According to HSE06@PBE, the (10-10) surface of wurtzite LiCl (d_slab = 13.6 Å) has an E_vac − E_VBM of 8.51 eV.
According to GGA-PBEsol, the (11-20) surface of CoNiSi4 [R-3m, #166] (d_slab = 5.7 Å) has a near-Fermi-level density of states (DOS, window half-width ≈ 0.2 eV) of 0.576 states/eV per atom.
According to GGA-PBE, Sr5CaSnGeO2 [Amm2, #38] (remark: doubtful: it includes the strain energy of another functional's geometry) has a formation enthalpy of -1.45 eV atom⁻¹.
At the PBE+D3(BJ) level, a neutral aluminum-on-indium antisite (AlIn) (site 1 of 3) in InAlSe2 [Cm, #8] (supercell size: 36 atoms) shows an average outward movement of the atoms coordinating the defect site of -0.161 Å and a maximum host-atom displacement of 0.257 Å.
According to AM05, Bi substituting for W in KRbWCl6 [F-43m] (1 in 4) (remark: doubtful: it includes the strain energy of another functional's geometry) has a ΔE_sub of -1.12 eV.
At the GGA-PBEsol level, a neutral interstitial carbon atom (C_i) in ZrVN2 [P-3m1, #164] (-4.5% biaxial epitaxial strain on (0001) (ordered-phase indexing), 36-atom simulation cell) shows a maximum host-atom displacement of 0.187 Å.
At the HSE level, Zn2NCl [Pna21, #33] shows a computed direct band gap of 3.519 eV. Experimentally, it has a band gap of 3.21 eV.
At the GGA-PBEsol level, the (010) surface of La2PtAuAl6 [Cm, #8] (d_slab = 6.5 Å) shows a work function Φ of 4.00 eV.